CsRbHgO2 (space group I4mm)
functional: HSE06
lattice constant a: 4.338 Å
lattice constant c: 14.51 Å
theoretical density: 5.484 g/cm³
mean NN distance: 2.329 Å

Ca2IrB (space group R3m)
functional: r²SCAN
lattice constant a: 3.671 Å
lattice constant c: 23.24 Å
theoretical density: 5.200 g/cm³
mean NN distance: 2.555 Å

YSc2GaN4 (space group Cmmm), (001) in-plane biaxial strain of -0.8%
functional: r²SCAN
lattice constant a: 6.287 Å
length of lattice vector b: 9.204 Å
lattice constant c: 3.220 Å
theoretical density: 5.428 g/cm³
mean NN distance: 2.229 Å
d_min(Ga–first shell): 2.168 Å

double perovskite tricalcium tungstate
functional: HSE06
lattice constant a: 5.532 Å
length of lattice vector b: 5.807 Å
lattice constant c: 9.712 Å
theoretical density: 5.167 g/cm³
mean NN distance: 2.032 Å
cell angle beta (conventional cell): 124.5 degrees
measured: a = 5.546, b = 5.809 Å (powder X-ray diffraction, on the paper's own axes)

SrBeSbH (space group P3m1), uniaxial strain ε = -3% along [0001]
functional: HSE06
lattice constant a: 4.243 Å
lattice constant c: 4.771 Å
theoretical density: 4.897 g/cm³
mean NN distance: 1.978 Å
d_min(Sr–first shell): 2.492 Å
longest Sr bond length in the first coordination shell: 2.492 Å

MoIr (space group P4/mmm)
functional: r²SCAN
lattice constant a: 2.753 Å
lattice constant c: 3.894 Å
theoretical density: 16.21 g/cm³
mean NN distance: 2.753 Å

diiron arsenide (Fe2As) (space group P4/nmm)
functional: r²SCAN
lattice constant a: 3.808 Å
lattice constant c: 5.782 Å
theoretical density: 7.391 g/cm³
mean NN distance: 2.502 Å
mean nearest-neighbour (NN) distance of arsenic for a coordination number of 9: 2.594 Å
measured: a = 3.634, c = 5.985 Å (Cu2Sb type)

Mg2Zn3Se5 (space group I-4m2)
functional: r²SCAN
lattice constant a: 4.078 Å
lattice constant c: 29.01 Å
theoretical density: 4.403 g/cm³
mean NN distance: 2.485 Å